First-principles data

SevenNet-0 (machine-learned potential) run on wurtzite AlSb finished: V/N = 30.3 Å3/atom; vs expt.: AlSb (F-43m): volume = 28.86 Å³/atom (diffraction)
PBE run on YLuAl2O6 in #121 (remark: doubtful) finished: orientationally averaged effective hole mass (harmonic average) = 1.058 m0
PBE run on Al2Rh in #123, +6.75% shear, axes [100] and [001] finished: lowest zone-centre optic mode frequency (negative when imaginary) = 156.9 cm-1
PBEsol run on TiYAl2O6 in #155 finished: volumetric mass density = 4.923 g/cm³, mean nearest-neighbour (NN) spacing = 1.921 angstrom, a = 5.158 angstrom, unit-cell parameter c = 12.59 angstrom, mean distance d_avg of the 3 nearest atoms from the Ti site = 2.009 angstrom
PBE0@PBE run on RbOH in #11 finished: calculated E_g^dir = 5.769 eV
PBE run on Cd2AlNbS6 in #146, biaxially strained by +1.5% in the (11-20) plane, cell otherwise fixed finished: strain energy E_s = 3.012 meV atom⁻¹, average in-plane normal stress (+ tensile, − compressive) = 1.615 GPa
PBE+U run on RbCoSn3O8 in #8 finished: magnetic moment = 0.00 μ_B/atom
PET-OMat-S (machine-learned potential) run on Pb3C2Ge in #186 finished: lowest zone-centre optic mode frequency (negative when imaginary) = 16.45 cm-1
HSEsol run on InAs in #194 finished: calculated band gap = 0.00 eV; vs expt.: InAs (phase not stated): band gap = 0.36 eV (300 K, thermal band gap)
PBEsol run on 3C-SiC, +1.2% axial strain in the [001] direction (remark: doubtful) finished: orientationally averaged effective hole mass (harmonic average) = 0.512 m0; vs expt.: unstrained SiC (3C, F-43m): hole mass = 0.45 m_e
r2SCAN run on Sr3B2V3O12 in #189 finished: maximum site-projected spin moment = 1.100 Bohr magnetons
PBEsol run on Hf4W2BN in #164 finished: density of states within about 0.2 eV of the Fermi energy = 1.016 states/eV per atom
PW91 run on ScBiO3 in #161 finished: average electron effective mass = 0.72 m0
PBE run on Ti3V2Si3 in #193, +3% (10-10) biaxial strain finished: density of states within about 0.4 eV of the Fermi energy = 0.733 states/eV per atom, strain energy E_s = 22.65 meV atom⁻¹, average in-plane normal stress (+ tensile, − compressive) = 8.332 GPa
PBEsol run on Mg4SSeTe2 in P1 (remark: doubtful) finished: orientationally averaged effective hole mass (harmonic average) = 0.599 m0
HSE06@PBE run on ordered WS0.5Se1.5 in #12, +1.5% shear, axes [010] and [100] finished: calculated E_g^dir = 1.792 eV
PBE run on Co2Au2In3Al3 in #6, biaxially strained by +2.4% in the (001) plane, cell otherwise fixed (remark: doubtful) finished: density of states within about 0.2 eV of the Fermi energy = 0.362 states/eV per atom
PBE run on KBBF (KBe2BO3F2), -0.75% (0001) biaxial strain finished: lowest zone-centre optic mode frequency (negative when imaginary) = 76.34 cm-1, mean electronic dielectric constant ε_∞ = 2.156, static refractive index n(0) averaged over directions = 1.468, refractive index difference n_e − n_o = -0.089; vs expt.: unstrained KBe2BO3F2 (R32): refractive index = 1.492 (at 400 nm, in the basal plane), size of the birefringence = 0.088 (at 400 nm, optically negative)
PBEsol run on Rb2MnTe2 in Ibam, +1.5% shear strain between [001] and [100] finished: mean nearest-neighbour (NN) spacing = 3.087 angstrom, shortest center-to-vertex distance in the Mn coordination polyhedron = 2.716 angstrom, d_max from Mn to its first coordination shell = 2.722 angstrom
PET-OMat-S (machine-learned potential) run on ordered Sn0.375Ge0.625 in #156, -0.5% (0001) biaxial strain finished: V/N = 28.3 Å3/atom
PBE run on MnFe4 in #139, +1% (001) biaxial strain (remark: doubtful) finished: relative change in the (001) interplanar spacing = -0.710 %
LDA run on ZrMoN2 in P-3m1, +2% uniaxial strain along [1-100], other dimensions held finished: calculated band gap = 0.00 eV
PET-MAD-S 1.6 (machine-learned potential) run on Al3Ga3N4As2 in #156 (remark: without LO-TO splitting) finished: top zone-centre optical mode = 768 cm-1
r2SCAN run on ordered Cs0.5K0.5Br in #164, +0.75% (0001) biaxial strain finished: V/N = 42.4 Å3/atom
HSE06@PBE run on Cd3ZnSe2Te2 in #156, -3% axial strain in the [0001] direction finished: calculated band gap = 0.82 eV
SevenNet-0 (machine-learned potential) run on ordered In0.25Ga0.75P in #38 (remark: without LO-TO splitting) finished: top zone-centre optical mode = 344 cm-1
PET-OMat-S (machine-learned potential) run on Fe2CoPt2Ru3 in #25 (remark: without LO-TO splitting) finished: top zone-centre optical mode = 220 cm-1
PBEsol run on InLi7O4 in #12 finished: V/N = 12.6 Å3/atom
SevenNet-l3i5+D3(BJ) (machine-learned potential) run on Ge2CO2 in I-4m2, +0.5% biaxial strain in the (001) plane (remark: doubtful: it relaxed to a cell whose proportions differ from the given one's by over 8%) finished: lowest zone-centre optic mode frequency (negative when imaginary) = 145.0 cm-1
PET-OMAD-S (machine-learned potential) run on Cs2RbSn3I9 in P-3m1 finished: V/N = 45.9 Å3/atom
PBE0 run on YScSi2O7 in C2, +3% biaxial strain in the (010) plane finished: calculated E_g^dir = 7.469 eV
PBEsol run on SnSi3Ge4 in P-43m, +2% biaxial strain in the (001) plane, other dimensions held (remark: doubtful: the gap is so narrow that the bands may be crossed or inverted) finished: calculated E_g^dir = 0.069 eV